Simulation summary

alpha-gallia (R-3c), Ni<sub>Ga</sub> defect | r²SCAN with HSE06 band edges (remark: this method missed its lab check on levels) | ZPL position for electron capture by a center of charge 0: 2.32 eV | lattice relaxation energy for electron capture by the 0 charge state: 1.04 eV | average phonon energy for electron capture in charge state 0: 71 meV | lower bound on the Huang–Rhys factor S for electron capture in charge state 0: 14.8 | classical barrier for nonradiative electron capture in the 0 charge state: 0.39 eV | emission linewidth at 300 K for electron capture by the 0 charge state: 0.68 eV
the reactant complex of the gas-phase insertion SiH2I2 + SiH2 → SiH3SiHI2, singlet | r²SCAN-D4//ωB97X-D3(BJ) (remark: not checked against measurements) | ΔH(298 K) relative to separated reactants: -67.4 kJ mol⁻¹
free pair of neutral oxygen and tellurium atoms, energies in the center-of-mass system, classical scattering by the repulsive branch of the lowest state identified | scalar-relativistic Hartree-Fock (remark: not checked against measurements) | σ<sub>MT</sub>(E = 100 eV): 3.21 Å² | σ<sub>MT</sub>(E = 300 eV): 1.90 Å² | σ<sub>MT</sub>(E = 1000 eV): 0.919 Å² | σ<sub>MT</sub>(E = 3000 eV): 0.417 Å²
elementary step CH<sub>3</sub>C(CH)N* → CH<sub>2</sub>C(CH)N* + H* on Si-terminated MoSi<sub>2</sub>(10-11) (hexagonal phase) | r²SCAN+rVV10//rev-vdW-DF2 (remark: not checked against measurements) | surface reaction energy ΔE, each adsorbate in its own cell: 0.12 eV
free pair of neutral sodium and scandium atoms, best candidate found for the electronic ground state | scalar-relativistic r²SCAN | energy of the HOMO with the atoms 0.9 Å apart: -3.80 eV | energy of the HOMO with the atoms 1 Å apart: -3.16 eV | energy of the HOMO with the atoms 1.1 Å apart: -2.73 eV | energy of the HOMO with the atoms 1.2 Å apart: -2.49 eV | energy of the HOMO with the atoms 1.3 Å apart: -2.29 eV | energy of the HOMO with the atoms 1.4 Å apart: -2.57 eV
cubic scandium(III) oxide, v<sub>Sc</sub>-H<sub>i</sub> pair, ground-state configuration in each charge state | DD-r²SCAN (remark: not checked against measurements) | defect relaxation volume for q = 0: 4.3 Å3 | lowest (most negative or least positive) strain derivative of the formation energy among defect orientations, (001) biaxial tension, q = 0: -105 meV/% | largest (most positive or least negative) strain derivative of the formation energy among defect orientations, (001) biaxial tension, q = 0: 16 meV/% | minimum ∂E<sub>form</sub>/∂ε over orientations, uniaxial tension along [110] with lateral relaxation, charge state 0: -74 meV/% | dE_f/dε for uniaxial stress ∥ [110] (ε > 0 in tension, q = 0, max. over orientations): 71 meV/%
thermal ALD of TiAl on Al-terminated γ-TiAl(110) from TiCl4, then AlH3(N(CH3)3), doses: 10 Pa for 2 s then 100 Pa for 10 s, with 5 s purges | a mean-field microkinetic model on r²SCAN+rVV10//rev-vdW-DF2 (worse than guessing on published processes) (remark: this model missed its lab check; some by-products' volatility is assumed; saturation is unsure, as dense layers rebuild the surface; the slab's lower magnetic state isn't used; no growth of TiAl, with solid TiH2 favoured; that may be false, as this functional puts deposition too far uphill; not yet steady) | net Al gain per ALD cycle at a substrate temperature of 100 °C: 0.00 atoms/nm² | net Ti gain per ALD cycle at a substrate temperature of 100 °C: 0.0091 atoms/nm²
W (110), bare, reaction SiH2I2 → SiH2I* + I* at a full inhibitor layer of aniline (bound by aniline → C6H6N* + ½ H2; 2.0 per nm²), cell footprint 1.48 nm², gas pressure set to 10 Pa | transition-state theory on r²SCAN+rVV10 (remark: not checked against measurements; an upper limit; with estimated vibrations) | base-10 logarithm of the reactive sticking coefficient, 400 °C: 0.0
pristine (0001) face of the α polymorph of Al<sub>2</sub>O<sub>3</sub>, ordered monolayer of the thiol C11H25NS (R-SH → RS* + H*, R = 11-aminoundecyl, H* on a surface anion), 2.56 molecules per square nanometre, with 1 in the computational cell | rev-vdW-DF2 (remark: this kind of calculation missed its lab check) | adlayer thickness from the outermost atom of the uncoated surface to that of the adsorbates, disregarding hydrogen: 8.8 Å
cyclo[CH(SiCl3)CHCHCHCH] adsorbed on Si-terminated NbSi2(10-12) | detailed balance with unit sticking on optB88-vdW//rev-vdW-DF2 (remark: the same calculation in rev-vdW-DF2 missed its lab check on binding energies) | log10(k<sub>d</sub>/s⁻¹) for desorption at 200 °C: 5.1 | log10(k<sub>d</sub>/s⁻¹) for desorption at 300 °C: 7.5 | log10(k<sub>d</sub>/s⁻¹) for desorption at 400 °C: 9.2
clean TiN (100) facet, inhibitor layer of (diethylamino)trimethylsilane (bound by SiMe3(NEt2) → SiC7H18N* + ½ H2), 0.6 molecules per nm² in a 1.78 nm² surface cell | r²SCAN+rVV10 (remark: this layer may not form) | average C-Ti bond length to the surface: 2.19 Å | average N-Ti bond length to the surface: 2.62 Å | Bader charge of the largest adsorbed moiety of a molecule, averaged over the molecules: -0.61 e | change in surface dipole moment per simulation cell from the uninhibited surface (positive when its positive end faces outward): 0.04 e Å
aqueous cleavage of the Ga-N bond of [Ga(OH)3-NH2]⁻ (a cluster model of GaN in an alkali) by H2O2 (keeping its O-O bond), 3 additional explicit water molecules, 1 M etchant, pathway in which the metal first binds the incoming group | ωB97M-V/SMD//B3LYP-D4 (remark: this method missed its lab check; includes the metal's uptake of water; the metal may hold too few waters) | relative Gibbs energy of the pre-reactive complex (25 °C, separated reactants as zero): -37.2 kJ mol⁻¹ | relative Gibbs energy of TS1 (Ga-O formation, 25 °C, separated reactants taken as zero): -6.3 kJ mol⁻¹ | ΔG(INT) relative to isolated reactants (bond unbroken, new metal-bound group other than H₂O, T = 25 °C): -39.1 kJ mol⁻¹ | ΔG(isolated reactants → transition state 2) for cleavage of the Ga–N bond at 25 °C: -24.4 kJ mol⁻¹ | ΔG of the product complex vs. separated reactants (25 °C): -40.1 kJ mol⁻¹
clean C54-TiSi<sub>2</sub>(001), surface Ti atom (bonded to 8 Si, and to Co of the adsorbate; level with the adsorbate-free surface's top heavy atom) beside reacted CoCp(CO)2 (split into C5H5Co (on Si and Ti), CO (on Ti) and CO (on Si and Ti)), at a coverage of 0.64/nm² | PBEsol ΔSCF on r²SCAN+rVV10 geometries (remark: its lab check passed, but had no case like this; the thin slab distorts; the surface is metastable, as it has a lower form; other products may be lower) | Ti 2p3/2 binding energy shift relative to the substrate peak: 0.60 eV
alpha-quartz silicon dioxide, C<sub>i</sub> defect, C1 geometry, q = -1 | HSE06 at r²SCAN's lattice | d(C–O) at the defect: 1.332 Å
gas-phase DEA pathway of CoH(CO) with CoH⁻ as the ionic fragment and CO as the neutral fragment | ωB97M-V//ωB97X-D3(BJ) (remark: not checked against measurements; a ground state's spin is unsure) | 0 K thermochemical limit for the reaction: 0.73 eV
CHOH adsorbed on Co/Si-terminated CoSi2(110) | rev-vdW-DF2 | shortest C-Si distance (adsorbate C, surface Si): 1.97 Å | adsorbate C–H bond length: 1.10 Å | adsorbate C–O bond length: 1.39 Å | adsorbate O–H bond length: 0.98 Å
amorphous Ta<sub>2</sub>O<sub>5</sub> with 4.7 OH/nm², reaction O-[C3H9Si]* + HfCl4 → O-HfCl3* + [C3H9Si]Cl at a full inhibitor layer of (dimethylamino)trimethylsilane (bound by SiMe3(NMe2) + H* → SiC3H9* + C2H7N; 3.9 per nm²), cell footprint 1.27 nm², gas pressure set to 10 Pa | transition-state theory on r²SCAN+rVV10 (remark: not checked against measurements; a higher saddle may lie on the way; one patch of a glass that a learned potential made; the slab has a lower form; with estimated vibrations) | Arrhenius activation energy referenced to the adsorbed state at 250 °C: 2.43 eV | log10 of the pre-exponential factor for the reaction from the adsorbed state in s⁻¹ at 250 °C: 12.1 | log k (base 10, k in s⁻¹) for the surface reaction from the adsorbed state at 250 °C: -11.3 | log10(k_−1/s⁻¹) for the reverse step at 250 °C: -0.7 | base-10 logarithm of the reactive sticking coefficient, 250 °C: -24.9
amorphous form of InGaZnO<sub>4</sub>, O atom (bonded to 2 In, 1 Ga and 1 Zn; 3.49 Å from the defect) at interstitial H (charge -1; as a hydroxyl; nearest metals Ga at 2.3 Å, Ga at 2.4 Å, Zn at 2.4 Å, In at 2.6 Å and Zn at 2.7 Å) | LAK on r²SCAN geometries (remark: such values missed their lab check; a learned potential made the glass; it may ionize in a larger cell; metals trap two of the electrons, and in HSE06 such forms are almost never as stable as charge +1; includes a lasting rearrangement of the glass) | C_Q(¹⁷O): -2.65 MHz
layered hexagonal (held flat) GaN with compensating vacancies on 4.17% of the cation sites and compensating vacancies on 4.17% of the N sites, no external stress, supercell composition Ga<sub>46</sub>N<sub>46</sub> | r²SCAN+rVV10 | a-axis length: 3.310 Å | c: 4.689 Å
monoclinic ZrO2 (P21/c), C on Zr's site, neutral, C relaxed off the site, like an interstitial beside a vacancy, 1e20 defects/cm³, averaged over directions | r²SCAN + T-matrix and Boltzmann transport (remark: this method missed its lab check; the host's anharmonic force constants fit less well than usual) | lattice thermal conductivity κ<sub>L</sub> at 300 K in the mass-only approximation for defect scattering: 10.4 W/mK | lattice thermal conductivity at 300 K with defect scattering from force-constant changes only: 7.79 W/mK
SiO<sub>2</sub> on 4H-SiC(0001) and (000-1) (model 3), C atom (bonded to 3 Si at 1.80 Å; 0.0 Å from the defect's centre; 0.7 Å into the 4H-SiC from the interface at the C face (000-1) of 4H-SiC) at a C dangling bond (backed by three Si) (charge -1; 0.7 Å into the 4H-SiC from the interface at the C face (000-1) of 4H-SiC) in a stack | HSE (remark: one small model of the interface) | ground-state IAO charge of C: -1.19 e
regular silicon-silicon bond close to the Si(001)/nitrided SiO<sub>2</sub> interface, 1.2 Å into the Si from interface 1, total charge 0, reaction: Si-Si + HCl → Si-Cl + H-Si | r²SCAN + harmonic transition-state theory (remark: one path at one site in one model; a route with other bond changes is lower; more than one step, with one saddle converged; only H's modes are counted, with one too many at the saddle; no tunnelling; not checked against measurements) | forward kinetic isotope effect, k<sub>H</sub>/k<sub>D</sub>, at 125 °C: 1.6 | forward kinetic isotope effect, k<sub>H</sub>/k<sub>D</sub>, at 400 °C: 1.3 | ratio of reverse rate constants for H and D, k<sub>r</sub>(H)/k<sub>r</sub>(D), at 125 °C: 1.3 | ratio of reverse rate constants for H and D, k<sub>r</sub>(H)/k<sub>r</sub>(D), at 400 °C: 1.1
amorphous In-Ga-Zn-O (In:Ga:Zn = 2:1:2), Zn atom (bonded to 4 O; 3.22 Å from the defect) at interstitial H (charge -1; as H on metal; nearest metals In at 1.8 Å, Zn at 1.8 Å, In at 3.0 Å, Zn at 3.1 Å and Zn at 3.2 Å) | HSE06 on r²SCAN geometries (remark: such values missed their lab check; a learned potential made the glass; usually not the lowest form at this charge; the sign means little, as η is near 1) | ⁶⁷Zn NMR quadrupolar coupling parameter C_Q: 22.0 MHz
zinc-blende Ge<sub>0.5</sub>Si<sub>0.5</sub> (F-43m), Mn<sub>Si</sub> defect, ordered supercell, q = 0, 3 unpaired spins, defect density 1e20 cm⁻³ | PBEsol (partly with r²SCAN force constants) + T-matrix and Boltzmann transport (remark: the same calculation in r2SCAN missed its lab check; leaves out scattering by the defect's spin or reorientation; rough, as its electronic state depends on the k-points; the real, disordered material conducts heat much less well) | average inverse relaxation time for phonon-defect scattering at 0.5 THz: 0.44 ns⁻¹ | average inverse relaxation time for phonon-defect scattering at 1 THz: 16 ns⁻¹ | average inverse relaxation time for phonon-defect scattering at 1.5 THz: 380 ns⁻¹ | average inverse relaxation time for phonon-defect scattering at 2 THz: 180 ns⁻¹ | average inverse relaxation time for phonon-defect scattering at 3 THz: 89 ns⁻¹ | average inverse relaxation time for phonon-defect scattering at 4 THz: 90 ns⁻¹
elementary step Hf(HCl)(NH<sub>2</sub>)Cl<sub>3</sub>* → Hf(NH<sub>2</sub>)Cl<sub>3</sub>* + HCl* on HfN(100) with mixed Hf/N termination | RPBE//rev-vdW-DF2 (remark: the program warned about an electronic state; freeing the products takes more than this barrier; a reactant or product has no intact minimum) | energy barrier for the surface reaction from the adsorbed initial state: 0.02 eV
the gas-phase reaction CoCp(CO)2 + H2O → Co(OH)(CO)2 + CpH | ωB97M-V//PBE0-D3(BJ) (remark: not checked against measurements; unsure, as CCSD(T) disagrees; a ground state's spin is unsure) | 298 K reaction enthalpy: 141.2 kJ mol⁻¹ | Gibbs free energy of reaction at 298 K and 1 bar: 121 kJ mol⁻¹ | Gibbs free energy of reaction at 500 K and 1 bar: 107 kJ mol⁻¹ | Gibbs free energy of reaction at 700 K and 1 bar: 93 kJ mol⁻¹
individual ruthenium adatom on a two-monolayer pseudomorphic zinc film on Cu(111) | RPBE (remark: not checked against measurements; the adatom is metastable, as it's lower once it enters or rearranges the surface; functionals disagree on its spin; the added element's arrangement is assumed) | activation energy for adatom hopping along the easiest direction: 0.871 eV
C (Fd-3m), B on C's site next to B on C's site, in its lowest form at each charge | HSE | acceptor ionization energy (-/0): 1.35 eV | pressure coefficient of ε(0/-1) − E<sub>V</sub>: -3 meV/GPa | pressure coefficient of E<sub>C</sub> − ε(0/-1): 8 meV/GPa
hydroxylated (001) surface of anatase TiO<sub>2</sub> with 4.7 terminal OH groups per nm², Ti atom (in Cl2HOTi; bonded to O and 2 Cl, and to 2 O of the surface) of the adsorbed product of the step O-TiCl3* + H2O → O-TiCl2(OH)* + HCl (earlier: TiCl4 binds at O-H and loses Cl as HCl), at a coverage of 0.78/nm² | PBEsol ΔSCF on r²SCAN+rVV10 geometries (remark: its lab check passed, but had no case like this; the real surface's full reconstruction is left out; the product may have lower forms; less sure, as electrons probably drifted into a level that the hole pulls down; less sure for a transition metal in a compound) | Ti 2p3/2 binding energy shift relative to the substrate peak: 0.01 eV
amorphous In-Ga-Zn-O (In:Ga:Zn = 2:3:1), O atom (bonded to 1 In and 2 Ga at 1.84 to 2.41 Å), sample 2, generated by quenching, no defect introduced | LAK on r²SCAN geometries (remark: such values missed their lab check; a learned potential made the glass) | C_Q(¹⁷O): 3.96 MHz
HfGa2 (I41/amd) | r²SCAN | unit cell dimension a: 4.030 Å | lattice constant c: 25.392 Å [expt.: a = 4.046, c = 25.446 Å (diffraction)]
interstitial H in amorphous In-Ga-Zn oxide (In:Ga:Zn = 1:3:2), 168-atom sample no. 2 | HSE06 + transition-state theory with r²SCAN prefactors (remark: a learned potential made the glass; the activation energy is too high, to judge by measurements) | log10 of the effective defect diffusivity in cm²/s at 100 °C, Fermi level at the conduction band minimum, including trapping at charge -1: -19.1 | log10 of the effective defect diffusivity in cm²/s at 200 °C, Fermi level at the conduction band minimum, including trapping at charge -1: -15.2 | log10 of the effective defect diffusivity in cm²/s at 300 °C, Fermi level at the conduction band minimum, including trapping at charge -1: -12.7 | log10 of the effective defect diffusivity in cm²/s at 400 °C, Fermi level at the conduction band minimum, including trapping at charge -1: -10.9